r2SCAN meta-GGA run on Co3ZnGa3 (space group Pmmm) finished: V/N = 13 Å³/atom
r2SCAN+U+rVV10 run on FeO6Sb2Sc (space group Pc, #7) finished: V/N = 14 Å³/atom
r2SCAN meta-GGA run on BiLi5O (space group P21/c, #14) finished: V/N = 15 Å³/atom
r2SCAN+rVV10 run on CoTa2S6 (space group P21/m) finished: V/N = 19 Å³/atom
r2SCAN meta-GGA run on FeSe2 (space group I-42d, #122) finished: V/N = 25 Å³/atom [expt.: FeSe2 (Pnnm): volume = 16.58 Å³/atom (diffraction)]
r2SCAN meta-GGA run on CuNi2Si2 (space group Cmcm, #63) finished: V/N = 12 Å³/atom
r2SCAN+D4 run on Bi4As2Te3 (space group P-3m1) finished: V/N = 32 Å³/atom
r2SCAN+rVV10 run on F7NbSc (space group C2/m, #12) finished: V/N = 13 Å³/atom